ordered Ga₀.₅Al₀.₅As in P2/m was studied in PET-OMAD-S (machine-learned potential), where its volume equals 23.4 Å3/atom.
MgZn3Se2Te2 in P3m1 (-2.4% biaxial strain in the (0001) plane) was studied in r2SCAN+D3(BJ), where its volume equals 25.4 Å3/atom.
BiSc₃S₂Te₄ in R3m was studied in rVV10, where its volume equals 28.9 Å3/atom.
Within TM, Ag₂PbSnCl₆ in R3 (remark: doubtful: it relaxed to a cell whose proportions differ from the given one's by over 8%) is found to have a volume of 26.3 Å3/atom.
Within DFT-PBEsol, SrZnO₂ (strontium zincate) in R3̄m (under an applied pressure of 3 GPa) is found to have a volume of 17.6 Å3/atom. In the lab, SrZnO2 (Pnma) at ambient pressure shows a volume of 13.90 Å³/atom (diffraction).
K2CN2 in C2/m was studied in DFT-PBEsol, where its volume equals 17.6 Å3/atom.
TiZnAl in P6̄m2 was studied in DFT-r2SCAN, where its volume equals 15.3 Å3/atom.
Within DFT-PBEsol, Nb₄Ni in Fmmm is found to have a volume of 16.1 Å3/atom.